Computed values

Ni5PdFe3Mn (Pmm2, no. 25)
functional: LDA
net magnetic moment: 1.22 μB per atom

Sn3CdPb2S6 (C2/m, no. 12)
functional: PET-OMAD-S (machine-learned potential)
formation energy: -0.50 eV per atom

C10H8N6 (P2_1, no. 4), at a pressure of 1 GPa
functional: HSE06+D3
calculated smallest direct gap: 4.950 eV

Co4Rh5Zn (P4/mmm), +1% uniaxial strain along [100]
functional: PET-OMat-S (machine-learned potential)
volume: 13.0 Å³ per atom

Al5Co4Ta (P4/mmm, no. 123), biaxial ε∥ = -0.5%, (001) plane
functional: MACE-MPA-0 (machine-learned potential)
volume: 12.5 Å³ per atom

VTi2Si3C6 (P3m1), at 8 GPa
functional: r²SCAN
density of states within about 0.4 eV of the Fermi level: 0.267 states/eV per atom

GeTeS4 (P2/m), on the lattice of SnTeS4
functional: r2SCAN+D3(BJ)
shear modulus (Hill average): 16.50 GPa
Young's modulus (Hill average): 39.73 GPa
Poisson's ratio (Hill average): 0.204

C2H5O3Re (P2_1/c, no. 14)
functional: SCAN
remark: doubtful
hole mass (harmonic mean over directions): 6.748 m_e

Ni4Co3Fe (Immm, no. 71)
functional: PBEsol
net magnetic moment: 1.24 μB per atom

cadmium oxide (P3m1, no. 156)
functional: rev-vdW-DF2
volume: 16.7 Å³ per atom
experiment: CdO (Fm-3m): volume 12.94 Å³/atom (diffraction)

W5Ti3 (Im-3m, no. 229)
functional: r2SCAN+D3(BJ)-ATM
volume: 15.7 Å³ per atom

hexagonal gallium(III) sulfide (P6_1, no. 169)
functional: HSE06
lattice constant a: 6.506 Å
lattice constant c: 18.14 Å
density: 3.529 g/cm³
mean distance to the nearest neighbour: 2.247 Å
experiment: a = 6.385, c = 18.04 Å (diffraction structure determination); Ga2S3 (Cc): density 3.7 g/cm³

Ga2Au3Ni3 (Pmmm, no. 47)
functional: r²SCAN
formation energy: -0.14 eV per atom

Al3Ga2AsSb4 (Cm, no. 8), -1% [010] uniaxial strain
functional: PBEsol
mean electron effective mass: 0.05 electron masses

AlTa5 (Cmmm, no. 65), +2.25% [010] uniaxial strain
functional: r²SCAN
volume: 17.8 Å³ per atom

ZnHgBe2S4 (Cm, no. 8)
functional: HSE06
calculated smallest direct gap: 2.849 eV

rock-salt germanium carbide (Fm-3m, no. 225)
functional: LDA
calculated band gap: 0.00 eV

Nb2La2BaO9 (I4/mmm, no. 139)
functional: rMS-RPBEl
calculated band gap: 1.77 eV

ZrTi2Ta6 (C2/m)
functional: r²SCAN
bulk modulus: 162 GPa

C26H16S2 (P2_1/c, no. 14)
functional: HSE06+D3
lattice constant a: 6.808 Å
lattice constant b: 10.60 Å
lattice constant c: 12.80 Å
density: 1.422 g/cm³
mean distance to the nearest neighbour: 1.183 Å
β of the conventional cell: 96.91 °
experiment: a = 6.792, b = 10.677, c = 12.729 Å (single crystal, 173 K, single-crystal X-ray diffraction, on the paper's own axes)

ZnCd2Mg3Se6 (P3m1, no. 156)
functional: LDA
mean electron effective mass: 0.12 electron masses

Sc2Sn2Te5 (P-3m1, no. 164)
functional: r2SCAN+rVV10
volume: 31.2 Å³ per atom

tetragonal Mo5Si3 (I4/mcm), +1.5% uniaxial strain along [110]
functional: r²SCAN
volume: 14.3 Å³ per atom
experiment: unstrained Mo5Si3 (I4/mcm): volume 14.17 Å³/atom (diffraction)

Pd5Ag3 (Imm2, no. 44)
functional: HSE06
calculated band gap: 0.00 eV